DFT results

When the Mo Σ5(210) boundary decorated with two B atoms is calculated with VASP (PBEsol), the grain boundary energy is -3.26 J/m², the embrittling energy is -0.809 eV per solute and the grain-boundary expansion eGB is 0.730 angstrom.
In experiments on Cs2ZrCl6 (Fm-3m), the optical gap is 4.77 eV (nanostructure, UV-visible absorption onset). We ran r2SCAN+rVV10 on vacancy-ordered double perovskite cesium zirconium chloride and found that its computed band gap is 4.03 eV.
When ZnTe with 10^16.9 phosphorus dopant atoms per cubic centimetre, synthesized at 400 °C with the anion share set to 0.3 is calculated with VASP (PBEsol), the log10 of the hole concentration in cm⁻³ is 16.87, the acceptor ionisation energy is 0.0447 eV and the supersaturation Δμ is -0.599 eV.
When AuBa₂O₂Br (Immm) is calculated with r2SCAN+rVV10, the formation energy from the elements is -2.16 eV/atom.
We ran r2SCAN+rVV10 on the (0001) surface of LaB2N3 (P63/mcm) (another cut) (remark: may be polar) and found that its surface energy is 2.63 J/m².
When interstitial H in CuAlTe2 (I-42d) is calculated with r2SCAN, the binding energy of an extra hydrogen atom to the host lattice is -1.25 eV, the excess volume of the cell with one added H atom over the pristine cell is -2.3 Å^3 and the change in total magnetic moment of the cell on adding one H atom is 0.00 Bohr magnetons.
We ran r2SCAN+rVV10 on Na2ZrS3 (C2/m) and found that its formation energy from the elements is -1.72 eV/atom.
We ran VASP (RPBE) on Os₃Cu/Os(0001) under +2% strain at 400 °C and 100 Pa (remark: counted from water less hydrogen) and found that its ΔE_O is -0.63 eV.